DFT results

| crystal | space group | system | method | cell volume per atom [Å3/atom] | experiment |
|---|---|---|---|---|---|
| rhombohedral platinum disulfide | R-3m | at p = 2 GPa | vdW-DF2 | 22.4 | PtS2 (P-3m1) at ambient pressure: volume = 18.26 Å³/atom (diffraction) |
| orthorhombic Ag1 In5 | Cmmm | +0.8% biaxial strain parallel to (100) | r2SCAN | 24.5 | - |